1. Sr7LaMn8Se8O48 in P1: r2SCAN+U volume 12.6 Å³ per atom
2. Gd2Cr3O12 in Pba2: DFT (r2SCAN) volume 15.6 Å³ per atom
3. CsCl-type RuSi in Pm3̄m: DFT (PBEsol) volume 12.3 Å³ per atom
4. Au₅Ba₃Mg in Pmmn: DFT (r2SCAN) volume 28.9 Å³ per atom
5. Ba₂DyO₆Sb in Fm3̄m: DFT (r2SCAN) volume 15.0 Å³ per atom [experimental value: volume 14.98 Å³/atom (diffraction)]
6. Cu₂Ni₃Pb in P4/nmm: DFT (r2SCAN) volume 14.4 Å³ per atom
7. Cl₄Th in I4₁/amd: DFT (r2SCAN) volume 27.7 Å³ per atom [experimental value: volume 26.98 Å³/atom (diffraction)]
8. BaGe2 in Pnma: DFT (r2SCAN) volume 30.6 Å³ per atom [experimental value: BaGe2 (I41/amd): volume 27.76 Å³/atom (diffraction)]
9. AgPd3S4 in P2/m: DFT (r2SCAN) volume 18.3 Å³ per atom
10. Ba₂O₆OsSc in Fm3̄m: DFT (r2SCAN) volume 13.6 Å³ per atom
11. AlCaNdO₄ in Pnma: hybrid DFT (HSE06) volume 14.6 Å³ per atom
12. AlBeCuMgS₄ in P2₁/c: DFT (r2SCAN) volume 18.9 Å³ per atom